Within PET-OMat-S+D3(BJ) (machine-learned potential), Hf3SiO8 (Immm, no. 71) is found to have an average volume per atom of 11.3 Å³/atom.
ScNbP2 (R-3m) was studied in r²SCAN, where its average volume per atom equals 17.2 Å³/atom.
Within r²SCAN, Be2Hg5Te7 (R3m, no. 160) is found to have a frequency of the lowest Γ-point optical mode (negative values denote imaginary frequencies) of 14.32 1/cm.
SeAsPO6F2 (P3, no. 143) was studied in BEEF-vdW, where its electron effective mass m* equals 1.52 m_e.
Within GGA-PBEsol, Ti5Ru (Cmmm) (remark: without LO-TO splitting) is found to have a top zone-centre optical mode of 270 1/cm.
PtAg3 (P4/mmm, no. 123) was studied in GGA-PBEsol, where its ΔE_f equals 0.01 eV atom⁻¹.
TaRu3Ge2 (P4/mmm, no. 123) (-1.6% [001] uniaxial strain) was studied in PET-OMat-S (machine-learned potential), where its frequency of the lowest Γ-point optical mode (negative values denote imaginary frequencies) equals 59.74 1/cm.
KNaLi2Se2 (P4mm) was studied in PET-MAD-S 1.6 (machine-learned potential), where its ΔE_f equals -1.37 eV atom⁻¹.
Within HSE, Mg3Pt2Ag (P4/mmm) is found to have an electronic density of states near the Fermi level (within about 0.2 eV) of 0.223 states/eV per atom.
YAlO3 (R-3c) (+2.4% biaxial strain in the (0001) plane) was studied in HSE, where its average volume per atom equals 10.4 Å³/atom. Experiment gives unstrained YAlO3 (P63/mmc) a volume of 12.34 Å³/atom (diffraction).
Within GW (G₀W₀@HSE06), SrCaAuSb (F-43m, no. 216) (+1.5% [100] uniaxial strain) is found to have a calculated minimum direct energy gap of 0.714 eV.
Within GGA-PBEsol, Mn3HgTe4 (P1, no. 1) (uniaxially strained by +3% along [010], zero transverse strain) is found to have a highest Γ-point phonon frequency of the simulation cell of 194.4 1/cm, a maximum atom-resolved spin moment of 4.236 μB, a strain-induced change in total energy of 5.741 meV per atom and a uniaxial stress (+ tensile, − compressive) of 2.009 GPa.
Within r²SCAN, Pb3HgS2Te2 (P3m1, no. 156) is found to have a frequency of the lowest Γ-point optical mode (negative values denote imaginary frequencies) of 16.03 1/cm.
Ge5Si2C (P3m1, no. 156) was studied in HISS, where its frequency of the lowest Γ-point optical mode (negative values denote imaginary frequencies) equals 67.78 1/cm.
MgCdZnS3 (P63mc) was studied in GGA-PBEsol, where its elastic tensor component C13 equals 44.45 GPa, its elastic tensor component C33 equals 110.7 GPa, its elastic tensor component C44 equals 17.37 GPa, its Poisson's ratio (Hill) equals 0.353, its speed of sound (longitudinal, polycrystalline) equals 4.951 km s⁻¹ and its polycrystalline transverse sound velocity equals 2.363 km s⁻¹.
Zr2AlSb3 (P-4m2, no. 115) was studied in PET-MAD-S 1.6 (machine-learned potential), where its elastic tensor component C44 equals 44.09 GPa, its Poisson's ratio (Hill) equals 0.248, its speed of sound (longitudinal, polycrystalline) equals 4.684 km s⁻¹, its polycrystalline transverse sound velocity equals 2.710 km s⁻¹ and its Debye temperature from elastic constants equals 315.7 K.
CuAgZnSiSe4 (I-4, no. 82) was studied in PET-OMat-S (machine-learned potential), where its polycrystalline transverse sound velocity equals 2.067 km s⁻¹ and its Debye temperature from elastic constants equals 241.5 K.
Nb2Pd (I4/mcm) was studied in r²SCAN, where its frequency of the lowest Γ-point optical mode (negative values denote imaginary frequencies) equals 77.87 1/cm.
TiSi3C4 (Pmm2) (+0.5% biaxial strain in the (001) plane) was studied in GGA-PBEsol, where its frequency of the lowest Γ-point optical mode (negative values denote imaginary frequencies) equals 192.3 1/cm, its one-third of the trace of the high-frequency dielectric tensor equals 10.28 and its polarization-averaged long-wavelength refractive index equals 3.206.
Within HSE, PbH4 (C2/c, no. 15) (under 8 GPa pressure) is found to have a calculated bandgap of 0.00 eV.
Within GGA-PBEsol, TaRh2Al (I4/mmm) is found to have an average volume per atom of 14.5 Å³/atom.
Within HSE, CdHgZn2Se4 (Cm, no. 8) is found to have an average volume per atom of 26.1 Å³/atom.
LiLu2O3H (Immm, no. 71) was studied in r²SCAN, where its directional harmonic mean hole mass ⟨1/m_h*⟩⁻¹ equals 0.803 m_e, its arithmetic mean of the Voigt and Reuss shear moduli equals 115.2 GPa, its Young's modulus E in the Hill approximation equals 281.1 GPa, its Poisson's ratio (Hill) equals 0.220 and its speed of sound (longitudinal, polycrystalline) equals 5.695 km s⁻¹.
Pd4S3O (I-42m, no. 121) was studied in GGA-PBEsol, where its ΔE_f equals -0.41 eV atom⁻¹.
Au2SiS3 (Cmc21, no. 36) was studied in GGA-PBEsol, where its low-frequency dielectric constant equals 7.9.
Within AM05, SrMgO4 (C2) is found to have an electron effective mass m* of 1.37 m_e.
Within r²SCAN, NaLiRaSnSe4 (I-4, no. 82) is found to have a one-third of the trace of the high-frequency dielectric tensor of 4.970, a polarization-averaged long-wavelength refractive index of 2.229 and an extraordinary minus ordinary refractive index of -0.008.
Within GGA-PBEsol, SnSiC (P-3m1, no. 164) (same cell size and shape as GeSiC) is found to have a frequency of the lowest Γ-point optical mode (negative values denote imaginary frequencies) of -39.85 1/cm.
SrAuSb (P-6m2, no. 187) (+1.6% [11-20] uniaxial strain) was studied in MACE-MPA-0 (machine-learned potential) (remark: without LO-TO splitting), where its top zone-centre optical mode equals 140 1/cm.
Within MACE-MPA-0 (machine-learned potential), HfPtPdCu (I-4m2, no. 119) ((001) in-plane biaxial strain of +2.4%) is found to have a frequency of the lowest Γ-point optical mode (negative values denote imaginary frequencies) of 109.4 1/cm.
Within LDA, SrHfPt (P4/nmm) is found to have an electronic density of states near the Fermi level (within about 0.2 eV) of 0.858 states/eV per atom.
Within r²SCAN+D3(BJ), Cd2Zn2SSe3 (Amm2, no. 38) is found to have a calculated bandgap of 1.31 eV.